First-principles data

compound & space group & expt. & method & remark & result \\
\hline
cubic potassium tantalate & - & a = 3.99 Å (perovskite, cubic perovskite cell) & revPBE & - & lattice parameter a 4.047 Å \\
wittichenite (BiCu3S3) & - & - & DFT (PBE) & the highest polar mode's & transverse optical phonon frequency at the Γ point 327 cm^-1 \\
yttrium tetraboride & P4/mbm & formation enthalpy -261.7 kJ/mol (UB4 type, 298 K, reaction calorimetry with Pt) & r2SCAN+D4 & - & formation energy -0.68 eV atom⁻¹ \\
LaIr2 & Fd-3m & - & r2SCAN+rVV10 & - & formation energy -0.77 eV atom⁻¹ \\
low-temperature germanium disulfide & Fdd2 & GeS2 (P21/c): formation enthalpy -125 kJ/mol, or -0.431 eV per atom (at 298 K, by fluorine bomb calorimetry) & MACE-MPA-0 (a learned potential that was trained on PBE), at its own relaxed structure and not DFT's & - & formation energy -0.33 eV atom⁻¹ \\
niobium nitride & Fm-3m & volume 10.47 Å³/atom (diffraction) & PET-OMat (a learned potential that was trained on PBE), at its own relaxed structure and not DFT's & - & V/N 11.1 Å^3/atom \\
inverse spinel magnesium indium sulfide & Imma & - & vdW-DF-cx & in the model cell's axes, which needn't be the real crystal's & second-order elastic constant C11 120 GPa; second-order elastic constant C12 37.1 GPa; second-order elastic constant C13 62.3 GPa; second-order elastic constant C33 88.4 GPa; second-order elastic constant C44 37.7 GPa; second-order elastic constant C66 13.2 GPa \\
B2 PdIn & - & - & HSE06+D3 & - & V/N 16.6 Å^3/atom \\